{"formula": "MoNi₄", "sg": "#87", "xc": "MS2", "calculated band gap [eV]": 0.00, "measured": "band gap = 0 eV (metallic, no gap)"}
{"formula": "AuBiS₂", "sg": "#166", "case": "-0.75% isotropic strain within the (0001) plane", "xc": "DSH", "calculated band gap [eV]": 1.64}
{"formula": "AgIn₃Sb₂Te₂", "sg": "#115", "case": "biaxially strained by +3% in the (001) plane, cell otherwise fixed", "xc": "PBEsol", "calculated band gap [eV]": 0.00}
{"formula": "ordered PbS₀.₄Se₀.₆", "sg": "#139", "xc": "HSE06", "calculated band gap [eV]": 0.78}
{"formula": "La₂Se₃", "sg": "#70", "xc": "LDA (VWN)", "calculated band gap [eV]": 1.79, "measured": "La2Se3 (I-43d): band gap = 2.3 eV"}
{"formula": "Sn2TiS3Se3", "sg": "P3m1", "case": "at 2 GPa", "xc": "HSE06", "calculated band gap [eV]": 0.89}
{"formula": "NaSrGaF₆", "sg": "#149", "xc": "HSE06", "calculated band gap [eV]": 8.53}
{"formula": "Sr₂Ni₂Ru₂Si₃Ge", "sg": "#5", "case": "-1.5% isotropic strain within the (001) plane", "xc": "HSE06", "calculated band gap [eV]": 0.00}